Calculated properties

Calculations on rock-salt niobium(III) nitride with MACE-MPA-0 (a learned potential that was trained on PBE), at its own relaxed structure and not DFT's yield a mean atomic volume of 11 Å³/atom. In experiments on it, the volume is 10.50 Å³/atom (diffraction).
Calculations on Zn3As2 (space group P42/nmc) with MS2 yield a mean atomic volume of 20 Å³/atom. When Zn3As2 (P42/nmc) is measured, the volume is 20.33 Å³/atom (diffraction).
With r²SCANh, we obtain for orthorhombic Ba8Sn4S15 (space group No. 29) a mean atomic volume of 29 Å³/atom.
Calculations on AlSb (space group F-43m) with r²SCAN+D3 yield a longitudinal velocity of sound of 4.88 km s⁻¹, a transverse speed of sound of 2.78 km s⁻¹ and a Debye characteristic temperature of 297 K. In experiments on it, the longitudinal speed of sound is 4.91 km/s, the transverse speed of sound is 2.84 km/s and the Debye temperature is 292 K (referred to 0 K).